compound, symmetry, case, theory, remark, result, expt.
rhombohedral Mn2IrBa3O9, "R3m, rhombohedral", -4.5% biaxial strain in the (0001) plane, PBEsol, doubtful, density of states within about 0.4 eV of the Fermi energy 0.305 states/eV per atom; spin polarization P close to the Fermi level -37.16 %, -
β-germanium nitride, "P6_3/m, hexagonal", started as P63/m, WC, -, calculated band-gap energy 1.80 eV, -
HfNb5N6, Cmmm, -, PET-OMAD-S (machine-learned potential), -, lowest Γ-point phonon frequency excluding acoustic modes (imaginary reported as negative) -215.7 cm⁻¹, -
monoclinic aluminum niobate (AlNbO4), "P2_1, monoclinic", -, SevenNet-l3i5 (machine-learned potential), -, ΔE_f -2.62 eV/atom, -
hexagonal ReSTe, "P-6m2, hexagonal", at 4 GPa, PBE+D3(BJ), -, cell parameter a 3.250 Å; unit cell dimension c 12.34 Å; crystallographic density D_x 10.17 g/cc; mean distance to the closest neighbouring atom 2.544 Å; smallest first-neighbour distance of rhenium 2.390 Å; maximum distance from Re to its first-shell neighbors 2.699 Å, -
tetragonal Al3CuNiPt, "P4mm, tetragonal", -, PBEsol, -, density of states within about 0.2 eV of the Fermi energy 0.297 states/eV per atom, -
trigonal ordered Sc0.5In0.5N, "P-3m1, trigonal", -2.4% uniaxial strain along [0001], PBE, -, mean lateral strain ε_lat 0.498 %, -
hexagonal GeZn2O3, "P6_3mc, hexagonal", -, PBEsol, -, electron effective mass 0.27 m_0, -
orthorhombic Sc2YF9, "Cmmm, orthorhombic", -, PW91, -, V/N 18.0 A^3/atom, -
cubic niobium-tin (Nb3Sn), "Pm-3m, cubic", -, PET-OMAD-S (machine-learned potential), -, V/N 18.2 A^3/atom, Nb3Sn (Pm-3n): volume 18.42 Å³/atom (diffraction)
monoclinic Ti5TlS8, "C2/m, monoclinic", -2.4% biaxial strain in the (001) plane, r²SCAN, -, V/N 18.3 A^3/atom, -
monoclinic ordered WSe1.5S0.5, "Cm, monoclinic", -, GW (G0W0@PBE), -, calculated band-gap energy 1.21 eV, -
hexagonal BeZrSi, "P6_3/mmc, hexagonal", -1% biaxial strain in the (11-20) plane, PET-MAD-S 1.6 (machine-learned potential), -, elastic strain energy 2.581 meV per atom; average in-plane stress (σ_xx + σ_yy)/2 (tensile > 0) -2.922 GPa, -
B20 iron monosilicide, -, -, r²SCAN, -, calculated band-gap energy 0.33 eV, "band gap 0.06 eV (B20, approximate value)"
TaAl2, P6222, -, PBEsol, without LO-TO splitting, ω_max(Γ) 349 cm⁻¹, -
monoclinic Al3GaIn2As6, "Cm, monoclinic", -, PBE, -, calculated band-gap energy 0.50 eV, -
MgHgZn2O4, P3m1, +2.25% shear strain between [0001] and [1-100], PET-OMAD-S (machine-learned potential), -, elastic strain energy 0.476 meV per atom; shearing stress 0.507 GPa, -
Ga2AlPAs2, P3m1, +2.4% uniaxial strain along [0001], PW91, -, V/N 23.1 A^3/atom, -
cubic AgRbF3, "Pm-3m, cubic", started as I4/mcm, PBE+D3(BJ), -, density of states within about 0.4 eV of the Fermi energy 0.259 states/eV per atom, -
monoclinic PtSnS4, "C2/m, monoclinic", +1% biaxial strain in the (100) plane, PBE+D3(BJ), -, V/N 20.6 A^3/atom, -
CdGa2O4, I-4, -, AM05, -, ΔE_f -1.57 eV/atom, "CdGa2O4 (Fd-3m): formation enthalpy -1356 kJ/mol (298 K, Kubaschewski's thermochemical tables)"
monoclinic GaScO3, "C2/m, monoclinic", -, GLLB-SC, doubtful, m_h* (harmonic average over directions) 1.580 m_0, -
tungsten ditelluride (WTe2), -, 2D sheet, PBE, -, IP 4.69 eV, -
hexagonal dinickel germanide (Ni2Ge), "P6_3/mmc, hexagonal", -, SCAN, doubtful: it includes the strain energy of another functional's geometry, ΔE_f -0.29 eV/atom, Ni2Ge (Pnma): formation enthalpy -110.1 kJ/mol